Computed values

B₅CN₄ (space group Pmma) / r2SCAN / mass density 3.36 g/cm3 / energy of cohesion 6.76 eV per atom / total density of states (TDOS) at E_F 0.028 per eV per atom
V₄N₃ (space group I4/mmm) / r2SCAN / mass density 6.16 g/cm3 / energy relative to competing phases 93 meV atom⁻¹ / energy of cohesion 5.87 eV per atom / total density of states (TDOS) at E_F 0.54 per eV per atom
AlTa3O3N4 (space group Amm2) / r2SCAN / cell volume per atom 12.3 Å³/atom
β-GaN(110) / r2SCAN / surface energy per unit area 2.02 J/m^2
SrSe3 (space group P-421m) / HSE06 / calculated energy gap 1.96 eV
pyrochlore Y2Ti2O7 (space group Fd-3m) / HSE06 / calculated minimum direct energy gap 4.52 eV
PbAs2Te4 (space group P21/m), (10-1) surface / r²SCAN+rVV10 / surface energy per unit area 0.27 J/m^2
K2CuVS4 (space group Fddd) / r2SCAN / incompressibility 23 GPa
Ag₃AsS₄ (space group Pmn2₁) / HSE06 / calculated minimum direct energy gap 1.57 eV
LiBiSe₂ (space group Fd3̄m) / r2SCAN / cell volume per atom 24.4 Å³/atom
InGa3Sb4 (space group P-43m) / r²SCAN+rVV10 / largest principal value of the r2SCAN BTE lattice thermal conductivity tensor at room temperature 17.40 W/(m·K)
In₂GaAsS₃ (space group P3m1) / r²SCAN with independent particles and HSE06's gap, at long wavelengths / zero-frequency birefringence at the independent-particle level 0.101 / long-wavelength refractive index (IPA) 2.74
AgBi₂InS₅ (space group C2/m) / r2SCAN / magnetization M 0.00 μB/atom
Ti₃PtN (space group Pm3̄m) / r2SCAN / cell volume per atom 13.6 Å³/atom
ZnGeAs2 (space group P-42c) / Boltzmann equation in r²SCAN / ⟨Γ/ω⟩ (phonon BTE, r2SCAN, 300 K) 0.71 %
ScTeI (space group Pmmn) / rev-vdW-DF2 / magnetization M 0.00 μB/atom
BeWOF₄ (space group P4/n), temperature: 300 / Boltzmann equation in PET-OMat, on a structure that the potential relaxed and DFT didn't / mean lattice thermal conductivity κ_L at room temperature (BTE, machine learning potential) 4.39 W/(m·K) / lattice contribution to the thermal conductivity at room temperature, maximum over all directions (Boltzmann transport, machine-learnt potential) 5.58 W/(m·K) / LTC in the most thermally resistive direction at room temperature from the phonon Boltzmann equation with MLIP force constants 3.79 W/(m·K) / ratio of κ_L along the most conductive direction to that along the least conductive at room temperature (Boltzmann transport, ML interatomic potential) 1.47 / average isotopically pure lattice thermal conductivity at room temperature (BTE, machine-learning potential) 4.40 W/(m·K) / mean frequency-normalised phonon linewidth at room temperature from MLIP-based Boltzmann transport 2.33 %
GaSiSb(113) (space group P4₁2₁2) / r2SCAN / ionization potential (IP) 4.81 eV
MgInAlO₄ (space group P2/m) / HSE06 / calculated energy gap 4.37 eV
ZrN (space group P63/mmc) / linear response in r²SCAN / λ_ep 0.15; vs measured: ZrN (Fm-3m): electron–phonon coupling constant = 0.6266 (by McMillan's formula)
KSiAsTe (space group Pca2₁) / r2SCAN / incompressibility 25 GPa
AuAlO2 (space group Pna21) / r²SCAN+rVV10 / formation enthalpy -1.88 eV per atom
ZnSe (space group P4/nmm), carriers: both / a thermal average over PBEsol's bands (fitted to HSE06's, with spin-orbit coupling) / hole conductivity effective mass (HSE06 bands) 0.818 m0
Li₁₉Cu₂Zn₃Si₈ (space group R3m) / r2SCAN / mass density 2.58 g/cm3 / energy relative to competing phases 20 meV atom⁻¹ / energy of cohesion 2.76 eV per atom / total density of states (TDOS) at E_F 0.13 per eV per atom